DFT results

Formula  Symmetry  System  Theory  Remark  Result  expt.
Al2 Nb1 O8 Ta1  Cm, No. 8  neutral vacancy on the O sublattice (VO) (site 2 of 8), simulation box of 36 atoms  r2SCAN0  -  calculated energy separation between the highest filled and lowest empty states 3.264 eV  -
Ag2 Al4 Cu3 Ti1  Cm, No. 8  (010) slab, 6.2 Å thick film  optPBE-vdW  doubtful: it includes the strain energy of another functional's geometry  γ_surf 1.07 J/m²  -
As1 Sc2  P6̄2m, No. 189  -  r2SCAN+rVV10  doubtful: it includes the strain energy of another functional's geometry  formation energy -1.10 eV per atom  -
Al3 La9 O2  P3̄m1, No. 164  F atom occupying an O lattice site (FO), 1/4 substitution  DFT (r2SCAN)  -  lattice parameter along the a axis 7.143 angstrom; c-axis length 8.780 angstrom; average nearest-neighbor distance at the 6-coordinate dopant site 2.594 angstrom; volume change per atom 0.305 %  -
Cu5 Rh1  C2/m, No. 12  (010) slab, 7.3 Å thick film  DFT (PBEsol)  -  E_vac − EF 4.85 eV  -
Hf1 Se2 Sn1 Te2  P3̄m1, No. 164  Bi atom occupying a Hf lattice site (BiHf), 1/4 substitution  OFR2  -  near-Fermi-level density of states (DOS, window half-width ≈ 0.4 eV) 0.241 states/eV per atom  -
Nb2Pt3  Immm  (001) surface, 7.1 Å film  hybrid DFT (HSE06)  doubtful: it includes the strain energy of another functional's geometry  γ_surf 2.74 J/m²  -
CrMo3C2N2  P3m1  (11-20) surface, 7.0 Å film  DFT (PBEsol)  -  total magnetic moment per atom 0.09 μ_B/atom  -
In5 Rh1  I4/mcm, No. 140  neutral vacancy on the In sublattice (VIn) (9-fold site), simulation box of 24 atoms  DFT (PBEsol)  -  near-Fermi-level density of states (DOS, window half-width ≈ 0.4 eV) 0.397 states/eV per atom  -
Ni2 Ru1 W1  I4̄m2, No. 119  (100) slab, 7.4 Å thick film  GAM  -  calculated bandgap 0.00 eV  -
TiO2-II  Pbcn  Lu substituting for Ti, 1 in 16  DFT (PBEsol)  doubtful  M_tot per cell 0.213 μ_B; largest local spin magnetic moment μ_spin 0.013 μ_B  -
D022 VAl3  I4/mmm  Zn substituting for Al (site 2 of 2), 1 in 27  PBEsol+DMFT  -  maximum dynamically screened moment of a d shell in the paramagnetic state 0.220 μ_B; instantaneous d-shell moment (maximum over sites) 1.860 μ_B  -
Be1 Cd1 S4 Zn2  R3m, No. 160  neutral Cu at an interstitial site (Cuᵢ), simulation box of 32 atoms  PBEsol+D3(BJ)  -  calculated largest energy gap near the Fermi level 1.127 eV; calculated energy separation between the highest filled and lowest empty states 0.000 eV  -
Mo4 Ta4 W3  C2/m, No. 12  (110) slab, 8.9 Å thick film  DFT (r2SCAN)  -  E_vac − EF 4.51 eV  -
Nb2RuIr9  P4/mmm  neutral Ru vacancy, 48-atom cell, from the pure elements  r2SCAN+SOC  doubtful: it includes the strain energy of another functional's geometry  energy of formation 1.07 eV  -
Fe1 V2 W1  Fm3̄m, No. 225  (110) slab, 8.3 Å thick film  DFT-LDA  doubtful  near-Fermi-level density of states (DOS, window half-width ≈ 0.2 eV) 0.952 states/eV per atom  -
Mo4 Nb1  Fmmm, No. 69  (010) slab, 9.0 Å thick film  hybrid DFT (HSE06)  -  near-Fermi-level density of states (DOS, window half-width ≈ 0.2 eV) 0.690 states/eV per atom  -
ordered HgS₀.₇₅Se₀.₂₅  P3m1, No. 156  neutral vacancy on the S sublattice (VS) (site 1 of 6), pure-element reservoirs, 48-atom supercell  DFT-LDA  doubtful: it includes the strain energy of another functional's geometry  energy of formation 1.79 eV  -
VW4Si10  Fmmm  -  DFT (r2SCAN)  -  formation energy -0.33 eV per atom  -
K3 Nb1 O2 S2  Fmm2, No. 42  (110) slab, 17.2 Å thick film  HISS  -  calculated minimum direct energy gap 4.258 eV  -
chalcopyrite zinc tin phosphide  -  Ta atom occupying a Zn lattice site (TaZn), 1/8 substitution  hybrid DFT (HSE06)  -  substitution energy E_sub 2.16 eV  -
Bi1 Ga1 H1 Rb1  P3m1, No. 156  neutral vacancy on the Ga sublattice (VGa), pure-element reservoirs, 36-atom supercell  BEEF-vdW  doubtful: it includes the strain energy of another functional's geometry  energy of formation 1.16 eV  -
GeO  Pca21  sheet, 2 layers  hybrid DFT (HSE06)  -  CBM depth below vacuum 2.63 eV  -
F6 Mo1 Zn1  C2/m, No. 12  -  hybrid DFT (HSE06)  -  calculated bandgap 2.22 eV  -
Ga3 Ge2 Ru1 Sc3  P31m, No. 157  Ti atom occupying a Sc lattice site (TiSc), 1/9 substitution  DFT (r2SCAN)  -  substitution energy E_sub 0.96 eV  -
GeSi8C  Imm2  -  DFT (r2SCAN)  -  lattice parameter along the a axis 3.702 angstrom; unit-cell parameter b 3.709 angstrom; c-axis length 26.40 angstrom  -
Ge1 S1 Sn1 Te1  Pm, No. 6  two-dimensional crystal, 2L  DFT (r2SCAN)  -  directionally averaged hole effective mass (harmonic mean) 0.214 m0  -
Sc2Al  P63/mmc  Zn substituting for Al, 1 in 12  DFT (PBEsol)  -  substitution energy E_sub 0.30 eV  -
Sc3O  P63/mcm  neutral O vacancy, 24-atom cell  mBEEF  -  near-Fermi-level density of states (DOS, window half-width ≈ 0.4 eV) 1.117 states/eV per atom  -
Ag1 Ba1 La1 S3  P2₁/m, No. 11  -  DFT-LDA  -  calculated bandgap 1.41 eV  -
YbVO3  Pnma  -  hybrid DFT (HSE06)  -  largest local spin magnetic moment μ_spin 1.453 μ_B  ordered moment = 1.37 μB (for V, 1.5 K, neutron powder diffraction)
Mn2SCl2  C2/m  neutral S vacancy, 30-atom cell, from the pure elements  hybrid DFT (HSE06)  doubtful: it includes the strain energy of another functional's geometry  energy of formation 4.05 eV  -